DFT results

- rhombohedral ScGaAl2O6 (R3): PBEsol average electron effective mass 0.46 m0
- trigonal MgZnPI (P3m1), at a pressure of 8 GPa: PBE+D3 hole effective mass (harmonic mean over directions) 0.588 m0
- NiAs-type NiTe, biaxial ε_∥ = -0.5%, (0001) plane: LDA (remark: without LO-TO splitting) top zone-centre optical mode 212 cm-1
- wurtzite InAs (P6_3mc): rSCAN lowest Γ-point phonon frequency excluding acoustic modes (imaginary reported as negative) 42.66 cm-1
- 1T-WS2: GFN1-xTB (tight binding) B_0 62 GPa; vs experiment: WS2 (P63/mmc): bulk modulus = 61 GPa
- monoclinic Cd6S3Se2Te (Cm), -0.5% [001] uniaxial strain: Stillinger-Weber (force field) E(ε) − E(0) 0.163 meV/atom, applied uniaxial stress (σ > 0 for tension) -0.391 GPa
- delta-MoN (P6_3mc), biaxial ε_∥ = +2%, (0001) plane: rev-vdW-DF2 DOS near E_F (about ±0.4 eV) 0.382 states/eV per atom
- orthorhombic CaZn4Cu (Cmmm), biaxially strained by +1.5% in the (001) plane, cell otherwise fixed: PBEsol mean NN distance 2.633 Å, shortest Ca–neighbor distance in the first coordination shell 3.035 Å, longest Ca bond length in the first coordination shell 3.380 Å
- orthorhombic ZrWSi (Ima2): PBEsol heat of formation -0.47 eV atom⁻¹
- orthorhombic PbGeSe4 (Cmmm): PBE lowest Γ-point phonon frequency excluding acoustic modes (imaginary reported as negative) -85.99 cm-1
- orthorhombic Rb3K3Ag2O2 (Pmmm): PBE+D4 energy per atom referenced to the P-4m2 atomic arrangement -2.646 meV/atom
- tetragonal SrRuO3 (I4/mcm), biaxial ε_∥ = -1%, (001) plane: r2SCAN DOS near E_F (about ±0.2 eV) 0.251 states/eV per atom, spin polarization around the Fermi energy -86.24 %, largest single-site spin moment (m_max) 1.430 μB, E(ε) − E(0) 2.814 meV/atom, avg. in-plane stress (+ = tension) -3.315 GPa; vs experiment: unstrained SrRuO3 (perovskite, Pnma): ordered moment = 1.4 μB (for Ru, neutron diffraction)
- rhombohedral LaYAl2O6 (R32), biaxial ε_∥ = +1.2%, (0001) plane: HSE06@PBE theoretical smallest direct gap 6.755 eV
- hexagonal Na2CuNbO4 (P-6m2), at a pressure of 1.5 GPa: MACE-MPA-0 (machine-learned potential) cell volume per atom 13.4 Å³/atom
- cubic CoGe2TeO6 (Fm-3m): PET-OMat-S (machine-learned potential) lowest Γ-point phonon frequency excluding acoustic modes (imaginary reported as negative) -251.8 cm-1
- tetragonal YMn8Fe4 (I4/mmm): PBE heat of formation 0.01 eV atom⁻¹
- cubic Be4SeS3 (P-43m): PET-OMat-S (machine-learned potential) polycrystalline shear modulus in the Voigt-Reuss-Hill approximation 62.08 GPa, Young's modulus (Voigt–Reuss–Hill average) 150.8 GPa, elastic modulus C11 148.0 GPa, elastic modulus C12 57.92 GPa, elastic modulus C44 76.94 GPa, Poisson's ratio (Voigt–Reuss–Hill average) 0.214
- La2CrO6 (I-42m), on the lattice of La2MoO6: PBEsol (remark: doubtful) hole effective mass (harmonic mean over directions) 3.219 m0
- L12 TaIr3 (Pm-3m): PW91 DOS near E_F (about ±0.2 eV) 0.378 states/eV per atom, average v_F 6.043 10⁵ m/s, polycrystalline shear modulus in the Voigt-Reuss-Hill approximation 199.9 GPa, Young's modulus (Voigt–Reuss–Hill average) 497.6 GPa, elastic modulus C11 517.7 GPa, elastic modulus C12 227.7 GPa
- cubic FeSi (Fm-3m): PBEsol (remark: not the ground state) magnetic moment 0.57 Bohr magnetons per atom; vs experiment: FeSi (phase not stated): saturation moment per atom = 0.1 μB (5 K, disordered alloy, per Fe atom, magnetisation measurements)
- InGaAl2N4 (P-42m), +1% biaxial strain in the (001) plane: PBEsol E(ε) − E(0) 1.574 meV/atom, avg. in-plane stress (+ = tension) 2.191 GPa
- trigonal MgGeN2 (P3m1), biaxial ε_∥ = -0.75%, (0001) plane: PBE0 theoretical E_gap 2.16 eV; vs experiment: MgGeN2 (Pna21): band gap = 4.28 eV (film, optical transmittance)
- monoclinic PbCdS2O6 (Pm): PBEsol a 4.363 Å, b lattice parameter 5.236 Å, length of lattice vector c 6.210 Å, density ρ 5.918 g cm⁻³, mean NN distance 1.731 Å, β (conventional cell) 108.4 °
- trigonal InBNAs (P3m1), in the unit cell of GaBNAs: r2SCAN theoretical E_gap 0.00 eV